Calculated properties

In2AgSc (No. 123), ordered, space group P4/mmm, 67% unlike pairs
functional: DFT-PBEsol
volume per atom: 20 A^3/atom

Al2Mn3PdZr2 (No. 156)
functional: DFT-PBEsol
volume per atom: 16 A^3/atom

SnMnSr (No. 129), external pressure of 1 GPa
functional: DFT-PBEsol
volume per atom: 26 A^3/atom
experiment: SnMnSr (P4/nmm) at ambient pressure: volume = 27.89 Å³/atom (diffraction)

PbAgNi2 (No. 123)
functional: EAM (force field)
remark: doubtful: it relaxed to a cell whose proportions differ from the given one's by over 8%
volume per atom: 17 A^3/atom

Ga3Mg (No. 221)
functional: DFT (LDA)
volume per atom: 17 A^3/atom

GaCrB2O6 (No. 148), +2.25% uniaxial strain parallel to [0001]
functional: PET-OMat-S (machine-learned potential)
volume per atom: 9 A^3/atom

SrCdO2 (P4/mmm)
functional: MACE-MPA-0 (machine-learned potential)
volume per atom: 16 A^3/atom

AuMn3Nb2 (No. 194)
functional: DFT (r2SCAN)
volume per atom: 14 A^3/atom

IrAuCu4 (Pmmm)
functional: PET-OMat-S (machine-learned potential)
volume per atom: 13 A^3/atom

V5Ge3 (No. 193)
functional: DFT-PBEsol
volume per atom: 14 A^3/atom
experiment: volume = 14.23 Å³/atom (diffraction)

ZnPb4Se4Te (No. 156)
functional: GFN1-xTB (tight binding)
volume per atom: 27 A^3/atom

NiAs-type BaO (P63/mmc), at 8 GPa
functional: DFT-PBEsol
volume per atom: 19 A^3/atom

GaAuTe2 (No. 140)
functional: PET-MAD-S 1.6 (machine-learned potential)
remark: doubtful: it relaxed to a cell whose proportions differ from the given one's by over 8%
volume per atom: 25 A^3/atom

Hf2Nb2WC5 (R3m), -0.8% biaxial strain in the (0001) plane
functional: DFT-PBEsol
volume per atom: 11 A^3/atom

NiPt6Ru (No. 123)
functional: DFT (r2SCAN)
volume per atom: 15 A^3/atom

WZn6 (Fm-3m)
functional: optB88-vdW
volume per atom: 16 A^3/atom